Simulation summary

With EAM (force field), we obtain for Au$_{3}$Pd (I4/mmm, #139) (on the lattice of Au3Cu) an elastic modulus C$_{44}$ of 64.44 GPa, a Poisson's ratio ν$_{H}$ in the Hill approximation of 0.401, a polycrystalline longitudinal sound velocity of 3.769 km s⁻¹, a polycrystalline shear wave velocity of 1.534 km s⁻¹ and a Debye temperature from elastic constants of 206.4 K. Calculations on Pd$_{9}$V$_{7}$ (I4/mmm, #139) with PBEsol yield a lowest ω$_{opt}$(Γ) (< 0 if imaginary) of 90.80 cm^-1. Calculations on sigma-Ta2Al (P42/mnm) (+1% uniaxial strain along [100]) with r2SCAN yield a c-axis lattice parameter of 5.182 angstrom, a mass per unit volume of 12.60 g/cm^3, an average nearest-neighbor distance ⟨d$_{NN}$⟩ of 2.658 angstrom, a distance from aluminum to the closest atom in its first coordination shell of 2.678 angstrom, a longest Al–neighbour distance in the first coordination sphere of 3.067 angstrom and a mean ε$_{trans}$ of -0.235 %. As measured, unstrained Ta2Al (Nb2Al type, P42/mnm) has a = 9.828, c = 5.232 Å. As measured, unstrained Ta2Al (P42/mnm) has a density of 12.774 g/cm³ (X-ray). Calculations on CoCu$_{2}$Pd$_{4}$Pt$_{2}$ (Imm2, #44) with EAM (force field) yield a lowest ω$_{opt}$(Γ) (< 0 if imaginary) of 86.13 cm^-1. Calculations on a 2D sheet of Bi$_{2}$Ge$_{2}$Se$_{5}$ (-0.5% biaxial strain in its plane) with LDA (remark: doubtful) yield a hole effective mass (harmonic mean over directions) of 0.716 mₑ. Calculations on AgAl$_{2}$CuTe$_{4}$ (P1, #1) with LDA yield a total energy with respect to the I-4-ordered phase of 50.41 meV/atom. With SOGGA, we obtain for ferroelectric LiO$_{3}$Ta (+3.38% shear strain between [0001] and [11-20]) (remark: doubtful) a hole effective mass (harmonic mean over directions) of 2.007 mₑ. Calculations on IrRh$_{8}$ (I4/mmm, #139) (at 4 GPa) with PBEsol yield a near-Fermi-level density of states (DOS, window half-width ≈ 0.2 eV) of 1.164 states/eV per atom. With r2SCAN, we obtain for Al$_{2}$As$_{2}$Ga$_{3}$N$_{3}$ (C2, #5) (+1.5% biaxial strain in the (001) plane) a volume of 15.0 Å3/atom. Calculations on L21 Co$_{2}$MnSi (-1.2% biaxial strain in the (001) plane) with PET-OMat-S (machine-learned potential) yield an energy relative to the unstrained structure of 2.359 meV/atom and a half-trace of the in-plane stress tensor (compression negative) of -2.694 GPa. Calculations on AlAs$_{2}$In$_{5}$P$_{4}$ (P3m1, #156) (+2% biaxial strain in the (11-20) plane) with SevenNet-0+D3(BJ) (machine-learned potential) yield a volume of 26.0 Å3/atom. With sX-LDA, we obtain for C$_{6}$H$_{14}$F$_{2}$N$_{2}$O$_{10}$Sn$_{2}$ (P-1, #2) (at 1 GPa) a calculated lowest direct bandgap of 3.611 eV and a hole effective mass (harmonic mean over directions) of 2.395 mₑ. Calculations on Bi$_{2}$P$_{2}$ScTi$_{3}$ (P3m1, #156) (P3m1 order with 24% unlike pairs) with HSE06 (remark: doubtful: a label or description may not fit the structure that was computed) yield a near-Fermi-level density of states (DOS, window half-width ≈ 0.4 eV) of 0.489 states/eV per atom. With PET-MAD-S 1.6 (machine-learned potential), we obtain for M-carbon (C) (C2/m, #12) a volume of 5.9 Å3/atom. When C (Fd-3m) is measured, the volume is 5.67 Å³/atom (293 K, diffraction). With CHGNet 0.3.0 (machine-learned potential), we obtain for CaCO3 (R32) a volume of 12.9 Å3/atom. As measured, CaCO3 (R-3c) has a volume of 12.20 Å³/atom (diffraction). With RPA@r2SCAN, we obtain for MgPd2Zn (P4/mmm) (P4/mmm order with 67% unlike pairs) (remark: doubtful: the cells may differ in a second way, such as a distortion that only some of them made, so their differences needn't come from the stated change) a total energy with respect to the Fm-3m-ordered phase of -8.723 meV/atom.